Computed values

At the r2SCAN+rVV10 level, NdMnB2O8 (P-1) shows a bulk modulus of 40 GPa. At the r2SCAN+U+rVV10 level, RbNiWCl6 (P2221) shows a formation energy of -1.28 eV/atom. At the r2SCAN level, SrPt2In3 (P6/mmm) shows a formation energy of -0.70 eV/atom. At the r2SCAN level, Li2NpSe3 (Cmmm) shows a net magnetic moment of 0.00 μB/atom. According to HSE06, HgO (Pbcm) has a calculated band gap of 2.74 eV. Experiment gives HgO (Pnma) a band gap of 2.19 eV (powder, photoconductivity). According to PBE, Sc3Fe2Si3 (Cmcm) has a density of 4.36 g/cm³, a cohesive energy of 5.24 eV/atom and a states at Fermi level of 0.48 per eV per atom. At the a test of r2SCAN+U's magnetic order (no splitting calculated) level, SrMoO3 (P-1) shows a mean altermagnetic splitting in HSE06 of 0.000 eV. At the r2SCAN level, La2LuFeO6 (Cmc21) (remark: the magnetic order is undecided) shows a largest atomic moment of 3.59 μB, a magnetisation of 0.40 T and a lead of parallel spins over the best other order of 0.0 meV per magnetic atom. According to r2SCAN+U, FeF3 (Cmmm) has a volume of 15.5 Å³/atom. In the lab, FeF3 (R-3c) shows a volume of 12.98 Å³/atom (diffraction). According to r2SCAN+U, InTaF6 (R-3) has a volume of 19.0 Å³/atom. At the r2SCAN level, ScMgAu (P-62m) shows a volume of 20.1 Å³/atom. According to r2SCAN, Be4OF6 (C2) has a calculated least direct gap of 9.11 eV. According to r2SCAN+D4, B4H4S6 (P1) has a volume of 17.7 Å³/atom. According to r2SCAN, Th3Co2Ga4Ge3 (Cmmm) (remark: the magnetic order is undecided) has a net magnetic moment of 0.03 μB/atom. According to HSE06, Li2ZnGeO4 (I-4) has a net magnetic moment of 0.00 μB/atom. At the PBE level, NbCl4 (Immm) shows a net magnetic moment of 0.00 μB/atom.